Calculated properties

Formula; Symmetry; System; Functional; Result; observed
SnWS2Se2; P2/m; -; rev-vdW-DF2; "a-axis length 5.718 angstrom; lattice constant b 3.484 angstrom; c 6.786 angstrom; crystallographic density D_x 6.455 g/cm³; average nearest-neighbour interatomic distance 2.509 angstrom; angle between the a and c axes of the conventional cell 93.31 deg"; -
Sc2TaNbO8; P2; +1.2% uniaxial strain along [100]; DFT (PBEsol); "a-axis length 4.866 angstrom; lattice constant b 5.641 angstrom; c 5.069 angstrom; crystallographic density D_x 5.871 g/cm³; average nearest-neighbour interatomic distance 1.949 angstrom; d_min(Ta–first shell) 1.902 angstrom"; -
chalcopyrite zinc silicon arsenide; #122; -3% (001) biaxial strain; DFT (PBEsol); "a-axis length 5.426 angstrom; c 11.25 angstrom; crystallographic density D_x 4.880 g/cm³; average nearest-neighbour interatomic distance 2.366 angstrom; d_min(Zn–first shell) 2.405 angstrom; largest Zn–ligand distance in the first coordination shell 2.405 angstrom"; "unstrained ZnSiAs2 (I-42d): a = 5.606, c = 10.886 Å (experimental value quoted from earlier work); unstrained ZnSiAs2 (chalcopyrite, I-42d): density = 4.7 g/cm³"
tetragonal La2NiZnSb4; #115; -; DFT (PBE); "a-axis length 4.375 angstrom; c 10.56 angstrom; crystallographic density D_x 7.299 g/cm³; average nearest-neighbour interatomic distance 2.942 angstrom"; -
cubic tin(IV) sulfide; #227; -; DFT (PBE); "a-axis length 10.55 angstrom; crystallographic density D_x 4.136 g/cm³; average nearest-neighbour interatomic distance 2.603 angstrom; d_min(S–first shell) 2.603 angstrom; largest S–ligand distance in the first coordination shell 2.603 angstrom"; SnS2 (berndtite, P-3m1): density = 4.5 g/cm³ (synthetic)
orthorhombic Ag3Cu3SnSb; #25; -1% (001) biaxial strain; DFT (PBEsol); "a-axis length 4.414 angstrom; lattice constant b 5.735 angstrom; c 5.140 angstrom; crystallographic density D_x 9.631 g/cm³; average nearest-neighbour interatomic distance 2.744 angstrom; d_min(Ag–first shell) 2.724 angstrom"; -
monoclinic FeNiO2; #12; +1% (100) biaxial strain; DFT (PBE); "a-axis length 5.303 angstrom; lattice constant b 2.934 angstrom; c 5.208 angstrom; crystallographic density D_x 6.295 g/cm³; average nearest-neighbour interatomic distance 2.100 angstrom; d_min(O–first shell) 2.094 angstrom"; -
rhombohedral Mo2CB; #166; -; DFT (r2SCAN); "a-axis length 3.137 angstrom; c 15.23 angstrom; crystallographic density D_x 8.244 g/cm³; average nearest-neighbour interatomic distance 2.180 angstrom"; Mo2CB (Cmcm): density = 8.74 g/cm³ (from unit cell)
rhombohedral Mg2GeSiO6; #146; -; DFT (PBE); "a-axis length 4.901 angstrom; c 13.77 angstrom; crystallographic density D_x 4.266 g/cm³; average nearest-neighbour interatomic distance 1.867 angstrom; d_min(O–first shell) 1.788 angstrom; largest O–ligand distance in the first coordination shell 2.214 angstrom"; -
trigonal NbMoN2; #164; -2% strain applied along the [0001] axis; DFT (PBEsol); "a-axis length 2.880 angstrom; c 5.602 angstrom; crystallographic density D_x 8.948 g/cm³; average nearest-neighbour interatomic distance 2.165 angstrom; d_min(Nb–first shell) 2.193 angstrom; largest Nb–ligand distance in the first coordination shell 2.193 angstrom"; -
orthorhombic SrHfBi2Sb2; #39; +3% (100) biaxial strain; DFT (PBEsol); "a-axis length 18.10 angstrom; lattice constant b 6.383 angstrom; c 6.255 angstrom; crystallographic density D_x 8.525 g/cm³; average nearest-neighbour interatomic distance 3.068 angstrom; d_min(Sr–first shell) 3.350 angstrom"; -
orthorhombic YNbCoAu; #38; +1.5% strain applied along the [001] axis; DFT (r2SCAN); "a-axis length 3.950 angstrom; lattice constant b 3.376 angstrom; c 11.32 angstrom; crystallographic density D_x 9.627 g/cm³; average nearest-neighbour interatomic distance 2.652 angstrom; d_min(Y–first shell) 2.639 angstrom"; -
monoclinic LiAgTaNbO6; #5; -; DFT (PBE); "a-axis length 5.159 angstrom; lattice constant b 9.798 angstrom; c 5.373 angstrom; crystallographic density D_x 5.976 g/cm³; average nearest-neighbour interatomic distance 2.012 angstrom; angle between the a and c axes of the conventional cell 97.34 deg"; -
orthorhombic YErFe2O6; #26; -; PBE+U; "a-axis length 7.685 angstrom; lattice constant b 5.301 angstrom; c 5.619 angstrom"; -
TiVO4; I-4m2; +0.5% uniaxial strain along [001]; DFT (PBE); "a-axis length 3.765 angstrom; c 9.610 angstrom; crystallographic density D_x 3.970 g/cm³; average nearest-neighbour interatomic distance 1.927 angstrom; d_min(V–first shell) 1.920 angstrom; largest V–ligand distance in the first coordination shell 1.955 angstrom"; -
orthorhombic HfSnS4; #65; +1.5% strain applied along the [100] axis; DFT (PBEsol); "a-axis length 8.584 angstrom; lattice constant b 8.612 angstrom; c 3.700 angstrom; crystallographic density D_x 5.166 g/cm³; average nearest-neighbour interatomic distance 2.502 angstrom; d_min(S–first shell) 2.490 angstrom"; -
tetragonal Gd2SiWO8; #82; external pressure of 8 GPa; DFT (PBEsol); "a-axis length 5.013 angstrom; c 10.81 angstrom; crystallographic density D_x 7.998 g/cm³; average nearest-neighbour interatomic distance 1.821 angstrom; d_min(Gd–first shell) 2.267 angstrom; largest Gd–ligand distance in the first coordination shell 2.413 angstrom"; -
orthorhombic YSc3AlInN6; #25; +0.8% strain applied along the [100] axis; DFT (PBEsol); "a-axis length 3.219 angstrom; lattice constant b 4.565 angstrom; c 9.517 angstrom; crystallographic density D_x 5.338 g/cm³; average nearest-neighbour interatomic distance 2.229 angstrom; d_min(N–first shell) 2.152 angstrom"; -
delafossite LuAgO2; -; -; DFT (r2SCAN); "a-axis length 3.410 angstrom; c 18.71 angstrom; crystallographic density D_x 8.328 g/cm³; average nearest-neighbour interatomic distance 2.107 angstrom"; a = 3.409, c = 18.588 Å (powder XRD)
cubic BiTiO3; #221; external pressure of 6 GPa; DFT (PBEsol); "a-axis length 3.881 angstrom; crystallographic density D_x 8.661 g/cm³; average nearest-neighbour interatomic distance 2.101 angstrom; d_min(O–first shell) 1.940 angstrom; largest O–ligand distance in the first coordination shell 1.940 angstrom; volume change -2.853 %"; -
tetragonal Hf5Zr2C7; #139; -; DFT (PBEsol); "a-axis length 3.270 angstrom; c 32.35 angstrom; crystallographic density D_x 11.12 g/cm³; average nearest-neighbour interatomic distance 2.303 angstrom; d_min(C–first shell) 2.293 angstrom; largest C–ligand distance in the first coordination shell 2.326 angstrom"; -
tetragonal ordered W0.75Mo0.25O3; #99; -2% (001) biaxial strain; DFT (PBEsol); "a-axis length 5.214 angstrom; c 8.048 angstrom; crystallographic density D_x 6.371 g/cm³; average nearest-neighbour interatomic distance 1.807 angstrom; d_min(W–first shell) 1.742 angstrom; largest W–ligand distance in the first coordination shell 1.880 angstrom"; -
cubic SrCaSn2O6; #225; -; DFT (PBEsol); "a-axis length 8.088 angstrom; crystallographic density D_x 5.789 g/cm³; average nearest-neighbour interatomic distance 2.189 angstrom"; -
rhombohedral PtB2CrO6; #148; -; PBE+U; "a-axis length 4.719 angstrom; c 14.96 angstrom"; -
monoclinic SnPtS4; #10; -1.5% (001) biaxial strain; PBE+D3(BJ); "a-axis length 5.221 angstrom; lattice constant b 3.574 angstrom; c 6.293 angstrom; crystallographic density D_x 6.253 g/cm³; average nearest-neighbour interatomic distance 2.424 angstrom; d_min(Sn–first shell) 2.552 angstrom"; -
Hf3Ti2N5; R-3m; -; DFT (PBE); "a-axis length 3.141 angstrom; c 38.21 angstrom; crystallographic density D_x 10.70 g/cm³; average nearest-neighbour interatomic distance 2.206 angstrom"; -
orthorhombic LuV2Co2B; #35; -; DFT (PBE); "a-axis length 5.077 angstrom; lattice constant b 8.951 angstrom; c 6.952 angstrom"; -
BaSrTi2O6; Fm-3m; -; DFT (PBEsol); "a-axis length 7.885 angstrom; crystallographic density D_x 5.646 g/cm³; average nearest-neighbour interatomic distance 2.134 angstrom; d_min(Ti–first shell) 1.971 angstrom; largest Ti–ligand distance in the first coordination shell 1.971 angstrom"; -
orthorhombic silicon dioxide; #40; +2% (100) biaxial strain; DFT (PBEsol); "a-axis length 8.345 angstrom; lattice constant b 9.037 angstrom; c 5.129 angstrom; crystallographic density D_x 2.064 g/cm³; average nearest-neighbour interatomic distance 1.619 angstrom; d_min(Si–first shell) 1.618 angstrom"; unstrained SiO2 (amorphous, fused quartz glass): density = 2.2 g/cm³ (293 K)
WVSe2Te2; -; sheet, +6% uniaxial strain along a shortest lattice vector; DFT (PBEsol); "a-axis length 3.431 angstrom; lattice constant b 6.026 angstrom; average nearest-neighbour interatomic distance 2.568 angstrom; thickness d from the bottommost to the topmost atom 3.823 angstrom; d_min(W–first shell) 2.502 angstrom; in-plane lateral strain -1.155 %"; -
monoclinic GaAlO3; #8; -1.5% strain applied along the [001] axis; DFT (PBEsol); "a-axis length 12.16 angstrom; lattice constant b 2.982 angstrom; c 5.636 angstrom; crystallographic density D_x 4.831 g/cm³; average nearest-neighbour interatomic distance 1.822 angstrom; d_min(Ga–first shell) 1.819 angstrom"; -
tetragonal RhNiAl2; #123; -; DFT (PBE); "a-axis length 2.959 angstrom; c 5.871 angstrom; crystallographic density D_x 6.962 g/cm³; average nearest-neighbour interatomic distance 2.539 angstrom; d_min(Rh–first shell) 2.591 angstrom; largest Rh–ligand distance in the first coordination shell 2.591 angstrom"; -